[r2SCAN] monoclinic Al₄B₃GaN₈ in Cm, Vac_Al⁰ (site 4 of 4), 32-atom cell: M_tot per cell = 3 μB, maximum local spin moment = 0.591 μB
[HSE12] orthorhombic Mo₅Nb₆Pt in Immm: average DOS within approximately ±0.4 eV of the Fermi level = 0.394 states/eV per atom
[r2SCAN] KTaS5 in P21/c, neutral S interstitial, 56-atom cell: largest host-atom relaxation distance = 1.542 angstrom
[PBEsol] cubic VW in Pm-3m, Bᵢ⁰, 32-atom cell: average DOS within approximately ±0.4 eV of the Fermi level = 0.782 states/eV per atom
[SOGGA] triclinic In₃La₂SSe₅Y in P1 (remark: doubtful: it includes the strain energy of another functional's geometry): E_f = -1.25 eV/atom
[rev-vdW-DF2] tetragonal Ge₃Nb₄Ta in I4/mcm, (100) facet, 10.1 Å film: E_vac − E_F = 4.49 eV
[HISS+SOC] triclinic CaF₁₂Sb₂ in P-1: calculated smallest direct gap = 8.723 eV
[HSE06] orthorhombic NiPd₃Zn₂ in Cmmm: calculated band gap E_g = 0.00 eV
[HSEsol] Ca2PdNi3As4 in P-4m2, neutral Ca vacancy, 30-atom cell: average DOS within approximately ±0.4 eV of the Fermi level = 0.446 states/eV per atom
[LDA] Rb4Hg2O in C2/m, (010) surface, 4.2 Å film (remark: doubtful: it includes the strain energy of another functional's geometry): surface energy = 0.23 J m⁻²
[r2SCAN] wurtzite HgTe in P63mc: cell volume per atom = 35.6 Å³/atom; vs expt.: HgTe (F-43m): volume = 33.70 Å³/atom (diffraction)
[WC] tetragonal GaI₄Na₃ in I4/mmm, (100) facet, 9.6 Å film: ionisation energy = 4.87 eV
[r2SCAN] tetragonal B₂Ir₅Mg₂Mn in P4/mbm, Cu_Ir (4-fold site), 1 in 20 (remark: not the ground state): energy of substitution = 0.94 eV
[LDA] triclinic Bi₃S₄Sb₃Te₅ in P1, free-standing 2D crystal, 1 layer (remark: doubtful): CBM depth below vacuum = 4.60 eV
[HSE06] orthorhombic H₆PtSr₂ in Cmce, (110) facet, 10.2 Å film: slab thickness between the outermost nuclei = 9.686 angstrom, separation of the closest pair of atoms = 1.647 angstrom
[HSE06] tetragonal Al₂AuTi in P4/mmm, Vac_Au⁰, 32-atom cell: average DOS within approximately ±0.4 eV of the Fermi level = 0.429 states/eV per atom
[HSE06] rhombohedral BeCs₄P₂ in R-3m: cell volume per atom = 40.9 Å³/atom
[r2SCAN] Co₄FeGe, (100) slab, about 15 Å thick (on the ordered crystal's own axes), with Ni for the outermost Co: average DOS within approximately ±0.2 eV of the Fermi level = 0.816 states/eV per atom, spin polarisation of the electronic states near the Fermi level = -58.58 %, maximum local spin moment = 2.972 μB
[rev-vdW-DF2] Sb2AsTeSe in C2/m: average DOS within approximately ±0.4 eV of the Fermi level = 0.245 states/eV per atom, formation energy referenced to the C2/m phases of Sb₂AsTe₂ and Sb₂AsSe₂ = 11.48 meV per atom
[r2SCAN] hexagonal AuC₂SnZr₄ in P-6m2, Cᵢ⁰, 32-atom cell: average DOS within approximately ±0.4 eV of the Fermi level = 0.428 states/eV per atom
[r2SCAN] orthorhombic manganese aluminum germanide in Pnma: calculated smallest direct gap = 0.888 eV
[LDA] tetragonal BCCuY in P4/nmm: cell volume per atom = 11.9 Å³/atom
[r2SCAN] hexagonal Ba₄CuIrZn₂ in P-6m2, (11-20) facet, 6.6 Å film: E_vac − E_F = 2.48 eV
[HSE12s] AlGa4Sb3Se3 in Pmm2 (remark: doubtful: it includes the strain energy of another functional's geometry): formation energy referenced to the Pmm2 phases of Al₅Sb₃Se₃ and Ga₅Sb₃Se₃ = 24.02 meV per atom
[PET-OMat-S+D3(BJ) (machine-learned potential)] triclinic I₂PdSe₆ in P-1 (remark: doubtful: it relaxed to a cell whose proportions differ from the given one's by over 8%): lowest q = 0 optical phonon frequency ν_opt (minus sign if imaginary) = 48.13 cm⁻¹
[r2SCAN+SOC] cubic Al₂CuRu in Fm-3m, (110) facet, 4.2 Å film: E_vac − E_F = 4.50 eV
[TPSS] Pt2BiSbSe2 in Pm (remark: doubtful: the average over energy may be far from the value at the Fermi level itself, and can even change the other way): average DOS within approximately ±0.4 eV of the Fermi level = 0.446 states/eV per atom
[r2SCAN] post-perovskite NaZnF3 in Cmcm, neutral F vacancy (site 1 of 2), 30-atom cell (remark: doubtful): M_tot per cell = 1 μB
[r2SCAN+rVV10] Co2ZnGe in P4/mmm, (110) surface, 4.0 Å film: calculated band gap E_g = 0.00 eV
[vdW-DF2] tetragonal ordered Sc₄FeIn₀.₅Ga₂.₅ in I4/mmm: average DOS within approximately ±0.4 eV of the Fermi level = 0.540 states/eV per atom
[SCAN+rVV10] tetragonal NbPdTa in P4/nmm (remark: doubtful: it includes the strain energy of another functional's geometry): E_f = -0.28 eV/atom
[HISS] Au4Al in I4/m, neutral H interstitial, 25-atom cell: average DOS within approximately ±0.4 eV of the Fermi level = 0.211 states/eV per atom